- TiZrHf₂N₄ (space group R3̄m), W on the Hf site, site fraction 1/8: r²SCAN lattice constant a 3.161 Å, lattice constant c 30.86 Å, mean distance from the doped site to its 6 nearest neighbours 2.241 Å, change in volume per atom -0.882 %
- Mn₆ZrGe₆ (space group P6/mmm): GGA-PBEsol lattice constant a 5.047 Å, lattice constant c 8.010 Å [lab value: a = 5.155, c = 8.126 Å (powder, X-ray diffraction)]
- Al₅MoTi₂ (space group P4/mmm), Nb on the Ti site (site 2 of 2), site fraction 1/8: r²SCAN lattice constant a 3.874 Å, lattice constant c 8.243 Å, mean distance from the doped site to its 12 nearest neighbours 2.810 Å, change in volume per atom 0.279 %
- SrGeF₆ (space group R3̄m): HSE lattice constant a 7.156 Å, lattice constant c 6.875 Å, density 4.481 g/cm³, mean distance to the nearest neighbour 1.912 Å, shortest distance between two atoms 1.800 Å
- V₃B₂ (space group P4/mbm), Sn on the vanadium site (12-fold site), site fraction 1/18: r²SCAN lattice constant a 5.739 Å, lattice constant c 3.035 Å, mean distance from the doped site to its 12 nearest neighbours 2.590 Å, change in volume per atom 2.340 %
- HfNb3WC5 (space group R3m), Ti substituting for Hf, 1 in 4: r²SCAN lattice constant a 3.165 Å, lattice constant c 38.73 Å, mean distance from the doped site to its 6 nearest neighbours 2.237 Å, change in volume per atom -0.765 %
- MoNbO₄ (space group I4̄m2): r²SCAN lattice constant a 3.979 Å, lattice constant c 8.539 Å
- RuOsSe4 (space group P2/m): r²SCAN lattice constant a 4.897 Å, lattice constant b 3.784 Å, lattice constant c 5.984 Å
- GaFe₆V (space group P4/mmm), Al on the Ga site, site fraction 1/4: r²SCAN (remark: doubtful) lattice constant a 4.052 Å, lattice constant c 5.902 Å, mean distance from the doped site to its 8 nearest neighbours 2.527 Å, change in volume per atom -0.122 %
- MoNb₂HfC₄ (space group C2/m): r²SCAN lattice constant a 10.50 Å, lattice constant b 3.166 Å, lattice constant c 5.513 Å, density 9.354 g/cm³, mean distance to the nearest neighbour 2.214 Å, β of the conventional cell 100.0 °
- VTi₃O₆ (space group Pm), Zr on the Ti site (site 2 of 3), site fraction 1/9: GGA-PBEsol lattice constant a 4.974 Å, lattice constant b 2.952 Å, lattice constant c 7.414 Å, mean distance from the doped site to its 6 nearest neighbours 2.134 Å, change in volume per atom 2.503 %
- Al₅Rh₄Ta (space group P4/mmm): r²SCAN lattice constant a 2.953 Å, lattice constant c 15.90 Å, density 8.715 g/cm³, mean distance to the nearest neighbour 2.597 Å, shortest distance between two atoms 2.566 Å